DFT results

When Ba4Bi2Se [I-42d] is calculated with QSGW with the vertex, the Eg (QSGW with vertex corrections) is 1.70 eV and the smallest direct gap in vertex-corrected quasiparticle self-consistent GW is 1.70 eV.

We ran QSGW with the vertex on Ba4Al6O12(O2) [R3m] and found that its Eg (QSGW with vertex corrections) is 6.99 eV and its smallest direct gap in vertex-corrected quasiparticle self-consistent GW is 6.99 eV.

In the lab, ZrSe2 (P-3m1) shows a band gap of 1.18 eV and a smallest direct gap of 1.61 eV. We ran QSGW with the vertex on zirconium(IV) selenide [P-3m1] and found that its Eg (QSGW with vertex corrections) is 1.44 eV and its smallest direct gap in vertex-corrected quasiparticle self-consistent GW is 2.14 eV.

When BaMg3Ga2Ge2O10Cl2 [P-1] is calculated with QSGW with the vertex, the Eg (QSGW with vertex corrections) is 7.76 eV and the smallest direct gap in vertex-corrected quasiparticle self-consistent GW is 7.76 eV.

We ran QSGW with the vertex on Sn2GeO6 [P42/mnm] and found that its Eg (QSGW with vertex corrections) is 4.40 eV and its smallest direct gap in vertex-corrected quasiparticle self-consistent GW is 4.40 eV.

When CdAs2O6 [P63/mcm] is calculated with QSGW with the vertex, the Eg (QSGW with vertex corrections) is 6.06 eV and the smallest direct gap in vertex-corrected quasiparticle self-consistent GW is 6.19 eV.

When HgGaO2 [P-1] is calculated with QSGW with the vertex, the Eg (QSGW with vertex corrections) is 0.67 eV and the smallest direct gap in vertex-corrected quasiparticle self-consistent GW is 1.76 eV.

We ran QSGW with the vertex on SrPb2SbAs [R3m] and found that its Eg (QSGW with vertex corrections) is 0.49 eV and its smallest direct gap in vertex-corrected quasiparticle self-consistent GW is 0.61 eV.

We ran QSGW with the vertex on LiBiSe2 [R-3m] and found that its Eg (QSGW with vertex corrections) is 1.65 eV and its smallest direct gap in vertex-corrected quasiparticle self-consistent GW is 1.65 eV.

When BiRuS [P21/c] is calculated with QSGW with the vertex, the Eg (QSGW with vertex corrections) is 0.60 eV and the smallest direct gap in vertex-corrected quasiparticle self-consistent GW is 0.76 eV.

We ran QSGW with the vertex on Li2MgGeSe4 [Pmn21] and found that its Eg (QSGW with vertex corrections) is 3.83 eV and its smallest direct gap in vertex-corrected quasiparticle self-consistent GW is 3.83 eV.

We ran QSGW with the vertex on LaTiTaO6 [P312] and found that its Eg (QSGW with vertex corrections) is 6.19 eV and its smallest direct gap in vertex-corrected quasiparticle self-consistent GW is 6.27 eV.